DFT results

ZrTiN2 (space group P4/mmm), (110) surface, 4.4 Å film by vdW-DF (remark: doubtful: it includes the strain energy of another functional's geometry) => surface energy γ 1.3 J/m²
LiSbTi₂S₆ (space group R3, rhombohedral), neutral Li_Ti (site 2 of 2), 30-site supercell, all Δμ = 0 relative to the elemental phases by DFT-PBE => defect formation energy 3.3 eV
AlGaO₃ (space group R32, rhombohedral) by HSE06@PBE => computed band gap Eg 5.5 eV [measured: AlGaO3 (alloy, R-3c): band gap 6.45 eV (film, XPS energy-loss onset)]
alpha-cristobalite silica (space group P4₁2₁2, tetragonal), neutral Cuᵢ, 24-atom cell, O-rich growth conditions by PBE+D4 (remark: doubtful: it includes the strain energy of another functional's geometry) => defect formation energy 3.9 eV
NbTaSc₂O₈ (space group Immm, orthorhombic) by DFT (LDA) => volume 11 A^3/atom
GaAl5As6 (space group C2/m), neutral Ga-on-Al antisite (site 2 of 3), 36-atom cell by DFT-PBE => average outward breathing displacement of the defect's nearest neighbours 0.034 angstrom, max. displacement of host atoms 0.040 angstrom
TiTaO₄ (space group Cmmm, orthorhombic) by DFT-PBE => volume 11 A^3/atom
Ge₃Si₃N₈ (space group Cc, monoclinic), Sb_Ge (site 1 of 3), substituted fraction x = 1/6 by DFT-PBE => net spin magnetisation per cell 0.944 μ_B, maximum spin magnetic moment on a single atom 0.127 μ_B
AlInN₂(112̄0) surface (space group P3m1, trigonal), d_slab = 6.6 Å by PBE+D3(BJ) (remark: doubtful: it includes the strain energy of another functional's geometry) => surface energy γ 1.7 J/m²
ThTi₂O₆ (thorium titanate) (space group C2/m, monoclinic) by hybrid DFT (HSE06) => computed band gap Eg 4.6 eV
Ga₂Li₃(0001) surface (space group R3̄m, rhombohedral), d_slab = 4.6 Å by DFT (r2SCAN) => separation of the film's two opposite outermost atomic planes 3.961 angstrom
GeSiO4 (space group C2221) by DFT-PBE (remark: doubtful: it includes the strain energy of another functional's geometry) => ΔEf -2.1 eV atom⁻¹
In₄N₂PSb (space group P1, triclinic), neutral V_P, calculated in a cell of 32 atoms by DFT (r2SCAN) => average outward breathing displacement of the defect's nearest neighbours -0.285 angstrom, max. displacement of host atoms 0.650 angstrom
Be6MnFeCo2Zn6 (space group I-42m) by SevenNet-l3i5 (machine-learned potential) => ΔEf -0.1 eV atom⁻¹
vanadium dioxide(R), (001) face, d_slab = 8.2 Å by revPBE => computed band gap Eg 0.0 eV [measured: bulk VO2 (monoclinic, P21/c): band gap 0.7 eV (low-temperature semiconducting phase)]
Zn₃CdMg₂Te₆ (space group P3m1, trigonal), Sb_Te (site 4 of 6), 16.7% Sb substitution by DFT (r2SCAN) => computed largest gap near EF 0.692 eV, computed electronic gap between occupied and empty levels 0.000 eV
GeBiSbTe₄ (space group R3m, rhombohedral) by rev-vdW-DF2 => computed smallest direct gap 0.366 eV [measured: GeBiSbTe4 (trigonal, R-3m): band gap 0.2 eV]
alpha-cristobalite-like CO2 (space group P41212), (100) surface, 6.0 Å film by DFT (LDA) => ionization potential 8.9 eV
Na2Au (space group I4/mcm), (101) surface, 8.7 Å film by DFT (LDA) => mean nearest-neighbor separation 2.832 angstrom, separation of the film's two opposite outermost atomic planes 7.404 angstrom, minimum atomic pair distance r_min 2.713 angstrom
Mg3S2Se (space group P31m) by DFT-PBE => computed band gap Eg 3.2 eV
Al2PAs (space group R-3m), neutral P-on-Al antisite, 52-atom cell, from the pure elements by PBE+D3(BJ) (remark: doubtful: it includes the strain energy of another functional's geometry) => defect formation energy 1.0 eV
Hf₃Si₂ (space group P4/mbm, tetragonal), Zr_Hf (6-fold site), substituted fraction x = 1/18 by DFT (r2SCAN) => cell parameter a 6.998 angstrom, c lattice constant 3.663 angstrom, mean distance between the dopant and its 6 nearest neighbours 2.778 angstrom, per-atom volume change ΔV/V0 0.256 %
Al₃GaB₂N₆ (space group Cm, monoclinic), neutral V_B (site 2 of 2), 36-site supercell, all Δμ = 0 relative to the elemental phases by DFT-PBEsol => defect formation energy 7.0 eV
ZrTiO₄ (zirconium titanate) (space group P2₁, monoclinic), (001) face, d_slab = 15.4 Å by r²SCAN+rVV10 => E_vac − E_CBM 1.4 eV